Calculated properties

PBEsol predicts that the zirconium copper silicide ZrCuSi2 (P4/nmm) has a lattice parameter a of 3.674 Å, a c of 8.968 Å, a density of 5.786 g/cm³, a mean nearest-neighbour (NN) spacing of 2.529 Å and a min. internuclear distance of 2.394 Å.
PBEsol predicts that ScAlN2 (R-3m) has a lattice parameter a of 3.033 Å, a c of 14.70 Å, a density of 4.253 g/cm³, a mean nearest-neighbour (NN) spacing of 2.111 Å and a min. internuclear distance of 2.084 Å.
PBEsol gives an O atom occupying a N lattice site (next to 2 Ga and 2 In) in In2GaN2As (C2) (1 in 10) a lattice parameter a of 5.266 Å, a lattice parameter b of 15.44 Å, a c of 3.724 Å, an average nearest-neighbor distance at the 4-coordinate dopant site of 2.349 Å and an atomic volume change ΔΩ/Ω_0 of 1.958 %.
PBE predicts that FeB-type TiSi (Pnma) has a lattice parameter a of 6.535 Å, a lattice parameter b of 3.646 Å and a c of 5.006 Å. As measured, TiSi (Pnma) has a = 6.55, b = 3.64, c = 4.99 Å (published cell of synthetic TiSi, on the paper's own axes).